r2SCAN0 run on rocksalt SrO [#225] finished: theoretical electronic band gap = 5.8 eV; vs experimental value: band gap 5.7 eV
r2SCAN-L run on SnGe9 [#44] finished: theoretical electronic band gap = 0.0 eV; vs experimental value: Ge0.9Sn0.1 (alloy, Fd-3m): smallest direct gap 0.53 eV (film, 59 nm, 82 K, photovoltage spectroscopy)
MS2 run on Pb2Cl5F [#107] finished: theoretical electronic band gap = 1.4 eV
SCAN run on Y3CuIn2Al3 [#189] finished: theoretical electronic band gap = 0.0 eV
HSE06 run on HgZn4SeTe4 [#160] finished: theoretical electronic band gap = 0.8 eV
B3LYP run on Rb2CaCl2I2 [I4/mmm], at 1.5 GPa finished: theoretical electronic band gap = 5.7 eV
HSE06 run on BaIn2Ga2 [#139], under 4 GPa pressure finished: theoretical electronic band gap = 0.0 eV
HISS run on W2AlInO8 [#8] finished: theoretical electronic band gap = 2.6 eV
r2SCAN run on Cs2PtF6 [Fm-3m] finished: theoretical electronic band gap = 3.2 eV
HSE06 run on alpha-Ge3N4, +2.4% axial strain in the [11-20] direction finished: theoretical electronic band gap = 3.6 eV
r2SCAN run on Ti3TaNb2W3Al3 [Imm2] finished: theoretical electronic band gap = 0.0 eV
HSE06 run on Sc2S3 [R-3c] finished: theoretical electronic band gap = 2.6 eV; vs experimental value: Sc2S3 (Fddd): band gap 2.53 eV (powder, diffuse reflection spectroscopy)
r2SCAN run on La3SnO [#221], under biaxial strain of +0.8% in the (001) plane finished: theoretical electronic band gap = 0.0 eV
HSE03 run on CuSeO3 [P-1] (remark: not the ground state) finished: theoretical electronic band gap = 2.7 eV; vs experimental value: CuSeO3 (phase not stated): band gap 3.9 eV
B1WC run on RbI2 [#139] finished: theoretical electronic band gap = 2.6 eV
LDA run on MoN2 [#187], under 8 GPa pressure finished: theoretical electronic band gap = 1.0 eV
DD-r2SCANH run on LiAgB2Se4 [I-4], on the lattice of LiAgB2S4 finished: theoretical electronic band gap = 2.6 eV
LDA run on Cd2Mg2STe2Se [#38] finished: theoretical electronic band gap = 0.9 eV
HISS run on WAs2 [#181] finished: theoretical electronic band gap = 0.0 eV
HSE06 run on Al2Ni3As [#166] finished: theoretical electronic band gap = 0.0 eV
evGW0@PBEsol run on InAlS2 [#2] finished: theoretical electronic band gap = 1.1 eV
HISS run on Cs2MgH4 [#139], under biaxial strain of -2.4% in the (100) plane finished: theoretical electronic band gap = 4.5 eV
M06-HF run on Pb3O4 [P21/c], on the lattice of Sn3O4 finished: theoretical electronic band gap = 8.8 eV; vs experimental value: Pb3O4 (P42/mbc): band gap 2.1 eV (n-type)
HSE06 run on CsK3Au2As2 [#6] finished: theoretical electronic band gap = 1.5 eV